compound; space group; case; theory; remark; result; experiment
tetragonal SrCuZn intermetallic; P4/nmm; -; GGA-PBEsol; -; calculated band gap 0.00 eV; -
Mg2YBiO6; R3; -; r²SCAN; -; lowest optical phonon at the zone centre (negative if imaginary) 165.9 cm⁻¹; -
ZrSeTe; C2/m; +1.6% uniaxial strain along [100]; rVV10; -; "density of states within about 0.2 eV of the Fermi level 0.171 states/eV per atom; energy relative to the unstrained cell 0.741 meV/atom; uniaxial stress, positive in tension 0.491 GPa"; -
orthorhombic YMg5Pd3Zn3 intermetallic; Imm2; -; GGA-PBEsol; -; lowest optical phonon at the zone centre (negative if imaginary) -29.57 cm⁻¹; -
hexagonal Ta2P3 (tantalum phosphide); P-6m2; -; GGA-PBEsol; -; formation energy -0.71 eV per atom; -
Cd3N; P-6m2; -; PET-OMat-S (machine-learned potential); -; lowest optical phonon at the zone centre (negative if imaginary) 42.02 cm⁻¹; -
orthorhombic Ag2HgSnS2Se2; Fmm2; +2.4% equibiaxial strain in (001); LDA; -; "energy relative to the unstrained cell 3.997 meV/atom; mean in-plane stress, positive in tension 1.062 GPa"; -
NaYIn2Br6; R3; +3.6% shear strain between [0001] and [11-20]; r²SCAN; -; "lowest optical phonon at the zone centre (negative if imaginary) 25.70 cm⁻¹; mean electronic relative permittivity 3.709; long-wavelength refractive index (mean over directions) 1.926"; -
tetragonal Ti2Cd intermetallic; I4/mmm; at the lattice parameters of Ti2Ir; PET-OMat-S (machine-learned potential); -; lowest optical phonon at the zone centre (negative if imaginary) 209.8 cm⁻¹; -
monoclinic In4Al2NSb3As2; Pm; -; HSE; -; calculated band gap 0.00 eV; -
hexagonal ScPt2Sn intermetallic; P6_3/mmc; -; GGA-PBEsol; -; volume 18.3 Å³ per atom; ScPt2Sn (Fm-3m): volume = 17.28 Å³/atom (diffraction)
orthorhombic Au4AgSn3 intermetallic; Pmm2; uniaxially strained by +2% along [001]; WC; -; density of states within about 0.2 eV of the Fermi level 0.388 states/eV per atom; -
orthorhombic MgHfZnGa intermetallic; Pmmm; +2.25% equibiaxial strain in (010); GGA-PBEsol; without LO-TO splitting; highest zone-center phonon frequency 285 cm⁻¹; -
SnGe4Si; Cm; -; SevenNet-0 (machine-learned potential); -; volume 25.0 Å³ per atom; -
orthorhombic NiSi2 (nickel silicide); Pnnm; -; MS-PBEl; -; volume 13.4 Å³ per atom; NiSi2 (Fm-3m): volume = 13.17 Å³/atom (diffraction)
tetragonal RbMgH2F; P4/mmm; -; DD-RSH-CAM; -; calculated band gap 5.50 eV; -
trigonal SnSi5C6; P31m; -; GGA-PBEsol; -; bulk modulus 206 GPa; -
inverse Heusler Ti2CoGa; -; -; PBEsol+SOC; -; "density of states within about 0.2 eV of the Fermi level 0.903 states/eV per atom; largest spin moment on one atom 1.098 μB; largest orbital moment on one atom, in size 0.022 μB"; -
rhombohedral ordered Hf0.25Zr0.75Cl2; R3m; -; rVV10; without LO-TO splitting; highest zone-center phonon frequency 324 cm⁻¹; -
Ta2VMo2; R-3m; -; HSE; -; formation energy -0.09 eV per atom; -
rhombohedral CoFeO3 (cobalt iron oxide); R3c; at the lattice parameters of TiFeO3; r²SCAN; -; net magnetic moment 0.40 μB per atom; -
orthorhombic SrPt3O6 (strontium platinum oxide); Cmmm; -; r²SCAN; without LO-TO splitting; highest zone-center phonon frequency 671 cm⁻¹; -
Cs3Li2I5; Imm2; -; r²SCANh+SOC; -; calculated smallest direct gap 4.702 eV; -
rhombohedral Ca4Ga2Al intermetallic; R-3m; -; HSE; -; volume 28.3 Å³ per atom; -
orthorhombic CaS3 (calcium sulfide); Aea2; -1.5% equibiaxial strain in (001); r²SCAN; -; "lattice constant a 6.621 Å; lattice constant b 7.672 Å; lattice constant c 6.954 Å; density 2.562 g/cm³; mean distance to the nearest neighbour 2.268 Å; shortest distance from S to its first shell of neighbours 2.072 Å"; -
Zr4Au3In; P4/mmm; -; SevenNet-0 (machine-learned potential); without LO-TO splitting; highest zone-center phonon frequency 165 cm⁻¹; -
Pb5S2Se2Te; R3m; -; SG4; doubtful: it includes the strain energy of another functional's geometry; formation energy -0.47 eV per atom; -
tetragonal ordered Sn0.5Ge0.5N; I-42d; -; HSE; doubtful; calculated smallest direct gap 1.090 eV; -
trigonal GeSi4C4Sn; P3m1; -; HSE; -; lowest optical phonon at the zone centre (negative if imaginary) 61.24 cm⁻¹; -
orthorhombic TiW2 intermetallic; Cmme; -; BLYP; -; density of states within about 0.2 eV of the Fermi level 1.142 states/eV per atom; -
HfCrSi2C4; P3m1; on the lattice of HfMoSi2C4; r²SCAN; -; largest spin moment on one atom 1.943 μB; -
orthorhombic Zr2PtAl3 intermetallic; Cmmm; -; r²SCAN; -; "density 7.218 g/cm³; mean distance to the nearest neighbour 2.835 Å; lattice constant a 4.050 Å; lattice constant b 12.59 Å; lattice constant c 4.135 Å; mean distance from the Zr site to its 12 nearest neighbours 2.947 Å"; -